ordered CoGe0.25Si0.75 (R3) (+2% uniaxial strain along [11-20]) was studied in GFN1-xTB (tight binding), where its E(ε) − E(0) equals 2.723 meV per atom and its σ_uniaxial (tensile > 0) equals 3.692 GPa.
fct CoPt was studied in LDA (VWN), where its DOS near EF (about ±0.2 eV) equals 1.148 states/eV per atom, its degree of spin polarisation around EF equals -59.17 % and its highest spin magnetic moment among all atomic sites equals 1.799 μB. Experiment gives CoPt (P4/mmm) an ordered moment of 1.7 μB (for Co, on a powder).
B2 CoGa was studied in LAK, where its DOS near EF (about ±0.2 eV) equals 0.579 states/eV per atom and its Fermi velocity averaged over the Fermi surface equals 2.434 10⁵ m/s.
Within revPBE, PbSSnTe (R3m) (+1.2% biaxial strain in the (11-20) plane) is found to have a calculated Eg of 0.52 eV.
AgCuInPd3 (P3m1) was studied in GGA-PBE, where its average volume per atom equals 16.0 A^3/atom.
Within GGA-PBE, CoNi2Pd3 (Fd-3m) is found to have a lattice constant a of 10.84 Å.
RhAuPb4 (I422) (-1.6% uniaxial strain along [110]) was studied in GGA-PBEsol, where its lattice constant a equals 6.941 Å, its c-axis length equals 5.795 Å, its density equals 13.43 g/cm3, its mean nearest-neighbour (NN) spacing equals 2.953 Å, its shortest Au–neighbor distance in the first coordination shell equals 2.897 Å and its largest Au–ligand distance in the first coordination shell equals 3.000 Å.
ClRb (Fm-3m) (on the lattice of KCl) was studied in GW (G0W0 from LDA), where its calculated Eg equals 8.14 eV. When unstrained ClRb (Fm-3m) is measured, the band gap is 8.3 eV.
Within PET-OMAD-S (machine-learned potential), w-BN (-3% uniaxial strain along [11-20]) is found to have an average volume per atom of 5.7 A^3/atom. Measurements on unstrained BN (F-43m) find a volume of 5.91 Å³/atom (diffraction).
ordered Sn0.25Ge0.75Te (C2/m) was studied in GGA-PBEsol, where its ΔEf equals -0.13 eV/atom.
ordered Sn0.25Si0.75 (P3m1) (on the lattice of GeSi3) was studied in GGA-PBE (remark: without LO-TO splitting), where its highest phonon wavenumber at q = 0 (without LO–TO splitting) equals 514 cm^-1.
Within rigid-ion Morse (force field), BaO6SrTi2 (P4/mmm) (-0.8% uniaxial strain along [110]) is found to have an average volume per atom of 12.4 A^3/atom.
Within revPBE, In2NP (P-4m2) is found to have an average volume per atom of 21.7 A^3/atom.
Within r2SCAN+rVV10, MnNaO2 (P-1) (at 4.5 GPa) is found to have a net magnetization of 0.00 μB/atom.
Within PBE+U, Ni2O9Te3 (P6_3/m) is found to have an average volume per atom of 16.0 A^3/atom.
Within r2SCAN meta-GGA, ordered Hf0.25Zr0.75N (P-3m1) (P-3m1 order with 25% unlike pairs) is found to have a lattice constant a of 3.173 Å, a c-axis length of 21.89 Å, a density of 8.844 g/cm3 and a mean nearest-neighbour (NN) spacing of 2.280 Å.